DFT results

Task: estimate the SevenNet-0 (machine-learned potential) result for orthorhombic As1 Co2 Ga1 La2 in Imm2 (remark: doubtful: it relaxed to a cell whose proportions differ from the given one's by over 8%).
Answer: frequency of the lowest Γ-point optical mode (negative values denote imaginary frequencies) 35.10 1/cm

Task: estimate the DFT-PBEsol result for trigonal Al4 As5 Ga2 P1 in P3m1.
Answer: electron band mass 0.10 m₀

Task: estimate the MACE-MPA-0 (machine-learned potential) result for tetragonal NbRu.
Answer: second-order elastic constant C44 38.57 GPa, Poisson's ratio (Voigt–Reuss–Hill average) 0.369, polycrystalline longitudinal sound velocity 5.288 km/s, polycrystalline shear wave velocity 2.411 km/s and Debye temperature ΘD from the average sound velocity 321.0 K

Task: estimate the GW (G0W0 from PBE) result for tetragonal Hf1 O2 in P4₂/nmc.
Answer: calculated Eg 6.1 eV
In the lab, Hf1 O2 (phase not stated) shows a band gap of 5.8 eV.

Task: estimate the PBE+D3(BJ) result for P-AuBr.
Answer: cell volume per atom 28 A^3/atom
When it is measured, the volume is 28.02 Å³/atom (diffraction).

Task: estimate the r2SCAN+rVV10 result for trigonal Ca1 P2 Zn2 in P-3m1 (ε_biax = +3% in the (10-10) plane).
Answer: calculated direct band gap 1.345 eV

Task: estimate the WC result for a two-dimensional (2D) nanosheet of Mo1 S2.
Answer: valence band maximum below the vacuum level 6.0 eV

Task: estimate the SevenNet-0 (machine-learned potential) result for rhombohedral N1 S1 Zr2 in R-3m.
Answer: compression modulus 158 GPa

Q: What does DFT-PBE give for NaBiSSe in I41md (-0.5% biaxial strain in the (110) plane)?
A: The a is 5.817 angstrom, the c is 12.00 angstrom, the volumetric mass density is 5.612 g/cm³, the mean nearest-neighbour (NN) spacing is 2.856 angstrom, the shortest S nearest-neighbour distance is 2.802 angstrom and the maximum first-shell S–neighbour separation r_max is 3.018 angstrom.

Task: estimate the DFT-PBEsol result for monoclinic Ga1 In2 N4 Sc1 in Cm.
Answer: a 12.52 angstrom, b 3.428 angstrom, c 5.939 angstrom, volumetric mass density 5.898 g/cm³, mean nearest-neighbour (NN) spacing 2.037 angstrom and β angle of the conventional unit cell 117.9 deg

Q: What does PBE+U give for BiTlCo2O6 in P4mm?
A: The net magnetization is 0.0 μ_B/atom.

Q: What does DFT-PBE give for monoclinic Bi1 Pb1 in C2/m (ε_[100] = -0.5%, uniaxial)?
A: The a is 15.85 angstrom, the b is 4.758 angstrom, the c is 7.448 angstrom, the volumetric mass density is 9.880 g/cm³, the mean nearest-neighbour (NN) spacing is 3.196 angstrom and the shortest Pb nearest-neighbour distance is 3.160 angstrom.

Q: What does DFT-PBEsol give for trigonal Al1 Ga2 In1 O6 in P-3m1 (ε_biax = +1% in the (0001) plane)?
A: The electron band mass is 0.24 m₀.

Task: estimate the MACE-MPA-0 (machine-learned potential) result for orthorhombic Ge2 O8 Pb1 W1 in Cmm2.
Answer: frequency of the lowest Γ-point optical mode (negative values denote imaginary frequencies) 64.97 1/cm

Q: What does DFT-PBEsol give for orthorhombic C1 Ge1 Mo1 Sn1 in Pmm2?
A: The calculated Eg is 0.0 eV.

Q: What does AM05 give for Mg3ZnSn2O8 in R-3m?
A: The electron band mass is 0.23 m₀.